First-principles data

| Crystal | Space group | experimental value | Functional | Result |
|---|---|---|---|---|
| BaHgSe2 | Pmc21 | volume 30.76 Å³/atom (153 K, diffraction) | r2SCAN+rVV10 | volume 31.0 Å^3/atom |
| Cs2PdSe8 | I41/acd, tetragonal | - | DFT-LDA | volume 30.1 Å^3/atom |
| CuMnO2 | C2/m, monoclinic | - | r2SCAN+U | polycrystalline shear modulus G 45.5 GPa; polycrystalline elastic modulus E 122 GPa; aggregate Poisson's ratio 0.342; second-order elastic constant C11 134 GPa; second-order elastic constant C12 57.5 GPa; second-order elastic constant C13 91.1 GPa |
| PtHg2 | P4/mmm, tetragonal | - | r2SCAN meta-GGA | E_coh 2.31 eV atom⁻¹ |
| perovskite RbMnF3 | Pm-3m | - | B3LYP | volume 15.7 Å^3/atom |
| Ca2AlNbO6 | P21/c, monoclinic | - | PBE0 | calculated band gap Eg 5.95 eV |
| BiVO2(SeO3)2 | P21/c | - | rev-vdW-DF2 | formation energy -1.44 eV atom⁻¹ |
| Ba2ZnSi2O7 | C2/c, monoclinic | - | PBE0 | calculated smallest valence-to-conduction band separation at the same k-point 6.79 eV |
| delta-yttrium(II) hydride | - | a = 5.203 Å (CaF2 type) | r2SCAN meta-GGA | lattice parameter a 5.200 angstrom |
| cubic tricopper nitride | - | a = 3.8 Å (cubic) | rev-vdW-DF2 | lattice parameter a 3.809 angstrom |
| chalcopyrite silver selenogallate | I-42d, tetragonal | C11 80.1 GPa (inelastic neutron scattering), C12 51.6 GPa (inelastic neutron scattering), C13 52.6 GPa (inelastic neutron scattering) | OFR2 | polycrystalline shear modulus G 16.6 GPa; polycrystalline elastic modulus E 45.7 GPa; aggregate Poisson's ratio 0.375; second-order elastic constant C11 78.6 GPa; second-order elastic constant C12 53.8 GPa; second-order elastic constant C13 53.2 GPa |
| Pr3Ga3Ge2O10S3 | P-62c | - | vdW-DF-cx | volume 15.4 Å^3/atom |